First-principles data

Formula & Space group & System & observed & Theory & Result \\
\hline
HfTi2SiO8 & Pm & +1.5% uniaxial strain along [010] & - & DFT (r2SCAN) & a 4.525 Å; unit cell dimension b 3.008 Å; unit-cell edge length c 9.104 Å; mass per unit volume 5.768 g/cm^3; average nearest-neighbor distance 1.895 Å; distance from silicon to the closest atom in its first coordination shell 1.735 Å \\
C1 N4 Ti5 & I4/m & (001) in-plane biaxial strain of +1.6%, no out-of-plane cell relaxation & - & DFT (r2SCAN) & average nearest-neighbor distance 2.125 Å; distance from titanium to the closest atom in its first coordination shell 2.125 Å; maximum first-shell bond length around titanium 2.207 Å \\
Bi3 Cr1 Gd1 & Pbcm & - & - & PBE+U & total magnetic moment per atom 0.8 μB per atom \\
SiO2 & C2 & - & SiO2 (P3121): volume 12.56 Å³/atom (diffraction) & DFT-PBEsol & mean atomic volume 17 Å^3/atom \\
Cu1 Lu1 S3 Sr1 & Cmcm & - & - & DFT-PBE & formation enthalpy -1.7 eV atom⁻¹ \\
Ca1 Ge1 O6 Sn2 & P4/mmm & - & - & DFT-PBE & formation enthalpy -1.5 eV atom⁻¹ \\
ScGe2SbTe5 & P3m1 & -0.5% uniaxial strain along [11-20] & - & PBE0 & computed minimum direct energy gap 1.255 eV \\
LiNbO3-type ZnTiO3 & R3c & +1% uniaxial strain along [1-100] & unstrained ZnTiO3 (LiNbO3 type, R3c): a = 5.095, c = 13.718 Å; unstrained ZnTiO3 (R-3): density 5.12 g/cm³ (298 K) & DFT-PBE & a 5.173 Å; unit-cell edge length c 13.91 Å; mass per unit volume 5.019 g/cm^3; average nearest-neighbor distance 1.901 Å; distance from titanium to the closest atom in its first coordination shell 1.863 Å; maximum first-shell bond length around titanium 1.877 Å \\
Ni6InPb & Pmm2 & - & - & DFT-PBE & highest spin moment of any atom 0.000 μB \\
boron monoarsenide & F$\bar{4}$3m & fixed BP cell & unstrained BAs (zinc blende, F-43m): smallest direct gap 4.12 eV (300 K, spectroscopic ellipsometry) & PW91 & computed minimum direct energy gap 3.633 eV \\
Pb2 S2 Te1 Zn1 & I4mm & at 3 gigapascals & - & DFT-PBE & a 3.988 Å; unit-cell edge length c 20.50 Å; mass per unit volume 6.840 g/cm^3; average nearest-neighbor distance 2.695 Å; distance from sulfur to the closest atom in its first coordination shell 2.289 Å; maximum first-shell bond length around sulfur 2.960 Å \\
VTe4 & C2/c & - & - & DFT (r2SCAN) & DOS within ~0.4 eV of E$_{F}$ 0.427 states/eV per atom \\
CaHgF2I2 & R-3m & - & - & PET-OMat-S (machine-learned potential) & mean atomic volume 37 Å^3/atom \\
tetragonal lead titanium oxide & - & (001) in-plane biaxial strain of +1%, no out-of-plane cell relaxation & - & SCAN & mean in-plane stress σ$_{∥}$ (positive = tensile) 3.237 GPa \\
NbW2ReSe8 & P3m1 & +3% shear strain between [11-20] and [1-100] & - & PBE+D3(BJ) & average nearest-neighbor distance 2.535 Å; distance from rhenium to the closest atom in its first coordination shell 2.502 Å; maximum first-shell bond length around rhenium 2.531 Å \\
ordered K$_{0.5}$Na$_{3.5}$NiO$_{3}$ & C2/m & - & - & PBE+U & total magnetic moment per atom 0.0 μB per atom \\